DFT (PBEsol) run on Dy₂CuO₄ (space group I4/mmm, No. 139) finished: ΔEf = -2.71 eV atom⁻¹
DFT-LDA run on C₂₀H₁₀N₂ (space group P1̄, No. 2), at 1.5 GPa finished: electron band mass = 2.38 m_e
r²SCAN+D4 run on naphthalene (C₁₀H₈) (remark: doubtful: it includes the strain energy of another functional's geometry) finished: ΔEf = -0.06 eV atom⁻¹ [expt.: formation enthalpy 78.53 kJ/mol, or 0.04522 eV/atom (298.15 K, combustion calorimetry)]
HSEsol run on Ca2Ni2O5 (space group P4/mmm), +1.2% biaxial strain in the (110) plane (remark: doubtful) finished: computed Eg^dir = 0.872 eV
HSE06 hybrid DFT run on ZnV₂O₄ (space group I4₁/amd, No. 141), +2% biaxial strain in the (100) plane finished: highest spin moment of any atom = 1.828 Bohr magnetons [expt.: unstrained ZnV2O4 (I41/amd): ordered moment 0.65 μB (for V, 1.8 K, neutron powder diffraction)]
DFT (PBEsol) run on SrPdFeBi2 (space group F222) finished: volumetric mass density = 8.917 g cm⁻³, ⟨dNN⟩ = 2.860 Å, cell parameter a = 6.478 Å, b lattice parameter = 6.488 Å, cell parameter along the c axis = 11.84 Å, average distance from the Bi site to its 4 nearest neighbors = 2.674 Å
MACE-MPA-0 (machine-learned potential) run on BaRhBiO₆ (space group P3̄1c, No. 163) finished: S-wave velocity of the polycrystalline material = 1.850 km/s, Debye temperature from elastic constants = 240.3 K
r2SCAN meta-GGA run on B6PBi3Sb2 (space group P3m1), +0.8% uniaxial strain along [1-100] finished: cell parameter a = 3.745 Å, cell parameter along the c axis = 18.23 Å, volumetric mass density = 7.281 g cm⁻³, ⟨dNN⟩ = 2.231 Å, min. Sb–1NN distance = 2.278 Å, largest Sb–ligand distance in the first coordination shell = 2.289 Å